{"compound": "LaMgAsO", "space_group": "P4/nmm", "method": "r2SCAN+rVV10", "remark": "doubtful", "harmonic average of the effective mass of holes over crystal directions [m₀]": 0.485}
{"compound": "Mg2Zn3Se3Te2", "space_group": "R3m, no. 160", "method": "r2SCAN", "volume [Å³/atom]": 26.6}
{"compound": "LiCuH", "space_group": "P4/mmm", "system": "on the lattice of LiPdH", "method": "HSE06", "calculated bandgap energy [eV]": 0.00}
{"compound": "Pd7In", "space_group": "I4/mmm, no. 139", "system": "ε = +3% along [100], all other strain components zero", "method": "r2SCAN", "lowest ω_opt(Γ) (< 0 if imaginary) [cm⁻¹]": 85.20}
{"compound": "Ga5Al3TeSe7", "space_group": "P3m1", "system": "-0.75% biaxial strain in the (0001) plane", "method": "HSE06+D3(BJ)", "calculated lowest direct band-gap energy E_dir [eV]": 1.510, "strain energy Es [meV/atom]": 1.074, "average of the two in-plane principal stresses (tension taken as positive) [GPa]": -0.958}
{"compound": "HfZrZnIn", "space_group": "P4mm, no. 99", "method": "r2SCAN", "density ρ [g/cc]": 9.433, "nearest-neighbor distance averaged over all atoms [Å]": 2.926, "unit-cell parameter a [Å]": 3.066, "cell length c [Å]": 8.424, "mean distance between the zirconium site and the 12 closest atoms [Å]": 3.051}
{"compound": "Ca2DyO3", "space_group": "P-3m1, no. 164", "method": "MACE-MPA-0 (machine-learned potential)", "C44 [GPa]": 66.26, "Poisson's ratio from the Hill-averaged bulk and shear moduli": 0.232, "polycrystalline longitudinal sound velocity [km/s]": 5.993, "transverse sound velocity vt of the polycrystalline aggregate [km/s]": 3.542, "Debye characteristic temperature from elastic data [K]": 479.1}
{"compound": "InGa2AlAs4", "space_group": "Amm2, no. 38", "method": "r2SCAN+D4", "volume [Å³/atom]": 23.9}
{"compound": "Mo2GeSi3", "space_group": "Pmm2, no. 25", "system": "using the Ti2GeSi3 cell parameters", "method": "BEEF-vdW", "calculated bandgap energy [eV]": 0.00}
{"compound": "Li2MgPbSe3S", "space_group": "P1, no. 1", "method": "PBEsol", "remark": "doubtful", "static dielectric constant": 10.0}
{"compound": "PbSn2S3", "space_group": "P-3m1, no. 164", "method": "r2SCAN", "remark": "without LO-TO splitting", "maximum zone-center phonon frequency (no LO-TO splitting) [cm⁻¹]": 235}
{"compound": "CsRbAu2", "space_group": "P4/mmm", "method": "PBEsol", "lowest ω_opt(Γ) (< 0 if imaginary) [cm⁻¹]": 35.22}
{"compound": "Hf4Te3Se", "space_group": "I4mm", "method": "r2SCAN+D3(BJ)", "heat of formation [eV per atom]": -0.90}
{"compound": "WMoSSe3", "space_group": "P3m1, no. 156", "method": "GFN1-xTB (tight binding)", "remark": "doubtful: it relaxed to a cell whose proportions differ from the given one's by over 8%", "lowest ω_opt(Γ) (< 0 if imaginary) [cm⁻¹]": 22.11}
{"compound": "scandium monotelluride", "space_group": "P4/nmm, no. 129", "method": "optB88-vdW", "electronic density of states near the Fermi level (within about 0.2 eV) [states/eV per atom]": 0.681, "average vF [10⁵ m/s]": 3.706}
{"compound": "hexagonal MnPtGa", "space_group": "P63/mmc", "method": "optB88-vdW", "heat of formation [eV per atom]": -0.40}
{"compound": "TaB3", "space_group": "C2/m, no. 12", "method": "r2SCAN", "volume [Å³/atom]": 9.8}
{"compound": "InSbS4", "space_group": "P2/m, no. 10", "system": "under uniaxial strain of -0.5% in the [010] direction", "method": "HSE06+D3", "calculated bandgap energy [eV]": 1.23}
{"compound": "ZrTi2Se6", "space_group": "P-3m1, no. 164", "system": "under uniaxial strain of -3.6% in the [1-100] direction", "method": "rVV10", "lowest ω_opt(Γ) (< 0 if imaginary) [cm⁻¹]": 23.60}
{"compound": "KRbLaYTe4", "space_group": "P2/m", "system": "-0.8% biaxial strain in the (001) plane", "method": "PBEsol", "lowest ω_opt(Γ) (< 0 if imaginary) [cm⁻¹]": 44.71}
{"compound": "YGaF6", "space_group": "Fm-3m, no. 225", "method": "r2SCAN+D3(BJ)-ATM", "remark": "without LO-TO splitting", "maximum zone-center phonon frequency (no LO-TO splitting) [cm⁻¹]": 658}
{"compound": "CdZn3TeSe3", "space_group": "Pm, no. 6", "method": "PBEsol", "bulk modulus [GPa]": 57}
{"compound": "ScAgSe2", "space_group": "R3m, no. 160", "system": "under uniaxial strain of -1.5% in the [0001] direction", "method": "r2SCAN", "lowest ω_opt(Γ) (< 0 if imaginary) [cm⁻¹]": 47.50, "ε∞ (isotropic average)": 8.417, "long-wavelength refractive index n∞ averaged over polarisation directions": 2.901}
{"compound": "silicon diselenide", "space_group": "I-42d, no. 122", "system": "at 1.5 gigapascals", "lab value": "SiSe2 (Ibam) at ambient pressure: volume 28.25 Å³/atom (diffraction)", "method": "r2SCAN", "volume [Å³/atom]": 25.0}
{"compound": "MoNb2S6", "space_group": "R-3", "method": "HSE06", "calculated bandgap energy [eV]": 0.00}
{"compound": "Zr6NiGa2", "space_group": "P-62m", "method": "HSE12", "electronic density of states near the Fermi level (within about 0.4 eV) [states/eV per atom]": 0.744, "highest Gamma-point phonon wavenumber of the calculated cell [cm⁻¹]": 226.1}
{"compound": "Ni2AuAg", "space_group": "Fm-3m, no. 225", "method": "HSE06", "remark": "doubtful: the run may have ended in a false, metastable or unconverged electronic or spin state", "bulk modulus [GPa]": 188}
{"compound": "Na6OTe2", "space_group": "P-3m1", "method": "r2SCAN", "volume [Å³/atom]": 23.2}
{"compound": "GeSi3", "space_group": "Fmm2, no. 42", "method": "r2SCAN", "transverse sound velocity vt of the polycrystalline aggregate [km/s]": 4.107, "Debye characteristic temperature from elastic data [K]": 485.4}
{"compound": "SnHg2ZnS4", "space_group": "I-42m, no. 121", "method": "PBEsol", "electron band mass [m₀]": 0.48}
{"compound": "CH2P4", "space_group": "P1, no. 1", "method": "HSE06+D3(BJ)", "calculated lowest direct band-gap energy E_dir [eV]": 2.405}
{"compound": "Ti2Cr", "space_group": "Cmcm", "method": "r2SCAN", "unit-cell parameter a [Å]": 3.068, "unit-cell edge length b [Å]": 12.82, "cell length c [Å]": 4.594, "density ρ [g/cc]": 5.430, "nearest-neighbor distance averaged over all atoms [Å]": 2.455, "minimum first-shell distance around Cr [Å]": 2.450}